{"formula": "Sc4Se3SCl4", "sg": "Cmm2", "xc": "DD-RSH-CAM with spin-orbit coupling", "theoretical smallest vertical gap relative to the band gap Eg, both from DD-RSH-CAM [eV]": 0.13}
{"formula": "Na2Ba7Si2S7", "sg": "P21/m", "xc": "r2SCAN meta-GGA", "volume per atom [Å³ per atom]": 32.0}
{"formula": "Lu5Co6Ni5 intermetallic", "sg": "Imm2", "case": "neutral Ni vacancy (V_{Ni}), Ni-rich growth conditions", "xc": "r2SCAN meta-GGA", "formation energy [eV]": 0.13}
{"formula": "MnVW4Se12 (manganese vanadium tungsten selenide)", "sg": "P-6", "xc": "r2SCAN+rVV10", "theoretical density [g/cm^3]": 8.02, "E_compound − E_competing phases [meV atom⁻¹]": 44, "E_coh per atom [eV per atom]": 4.76}
{"formula": "La4Zn3W3O18 (lanthanum zinc tungsten oxide)", "sg": "C2", "case": "Cd-on-La substitution (Cd_{La})", "xc": "the study of a defect (r2SCAN, against HSE06's band edges)", "ΔHf of the defect at EF = E_VBM + Eg/2 in its most favorable growth limit [eV]": 0.48}
{"formula": "Cs2TeBr2F4", "sg": "P-1", "xc": "r2SCAN meta-GGA", "bulk modulus K [GPa]": 10}
{"formula": "luzonite Cu3AsS4", "xc": "r2SCAN meta-GGA", "theoretical energy gap [eV]": 0.00, "measured": "band gap 1.2 eV"}
{"formula": "Ni5Ga2O8 (nickel gallium oxide)", "sg": "Immm", "xc": "HSE06 hybrid DFT", "theoretical lowest direct bandgap [eV]": 3.88, "theoretical density [g/cm^3]": 6.47, "E_compound − E_competing phases [meV atom⁻¹]": 84}
{"formula": "BaSrYTaO6", "sg": "Pc", "xc": "HSE06 hybrid DFT", "theoretical lowest direct bandgap [eV]": 5.32}
{"formula": "o-MgB12C2", "case": "interstitial H (H_{i})", "xc": "r2SCAN meta-GGA", "binding energy (BE) of one additional H atom [eV]": -1.12, "lattice volume expansion due to a single hydrogen interstitial [Å^3]": 9.3, "ΔM_tot of the cell on adding one H atom [μB]": 0.99}
{"formula": "BaGe4O9", "sg": "P321", "xc": "HSE06 with spin-orbit coupling where it matters, over all directions", "CBM effective mass [mₑ]": 0.39}
{"formula": "K2Mg[B6O7(OH)6]2·4H2O", "sg": "P-1", "xc": "HSE06 hybrid DFT", "theoretical lowest direct bandgap [eV]": 7.47}